compound & symmetry & system & method & remark & result & experimental value \\
\hline
trigonal barium rhodium antimonide (Ba$_6$RhSb$_2$) & P31m, No. 157 & neutral C in an interstitial position (C$_{\mathrm{i}}$), supercell of 27 atoms & LDA & - & electronic DOS in a window of about ±0.4 eV centered on the Fermi energy 0.743 states/eV per atom & - \\
monoclinic KNO$_2$(010) surface & P2$_1$/c, No. 14 & 4.8 Å thick film & r2SCAN & - & electron affinity (EA) 2.18 eV & - \\
tetragonal Co$_4$Pt$_4$Ni intermetallic & I4/mmm, No. 139 & - & GAM & - & E$_{form}$ -0.06 eV/atom & - \\
tetragonal cesium magnesium tin telluride (Cs$_2$MgSnTe$_4$) & I$\bar{4}$2m, No. 121 & (100) surface plane, 13.6 Å thick film & HSE06 & - & calculated electronic band gap 2.23 eV & - \\
L21 HfNi$_2$Sn & - & - & r2SCAN & - & atomic volume 15.1 Å³ per atom & volume = 15.19 Å³/atom (diffraction) \\
rhombohedral palladium zinc fluoride (PdZnF$_6$) & R$\bar{3}$, No. 148 & (11$\bar{2}$0) surface plane, 5.0 Å thick film & HSE06 & - & calculated lowest direct band-gap energy E$_{dir}$ 3.700 eV & - \\
In5Ga3TeSe7 & Pm & - & HSE06+D3(BJ) & - & calculated largest spacing between adjacent energy levels near the Fermi level 1.270 eV; calculated energy of the lowest unoccupied state relative to the highest occupied state 1.270 eV & - \\
hexagonal iron silicide (Fe$_3$Si) & P6$_3$/mmc, No. 194 & (0001) surface plane, 6.1 Å thick film & r2SCAN & doubtful & surface formation energy 1.88 J/m^2 & - \\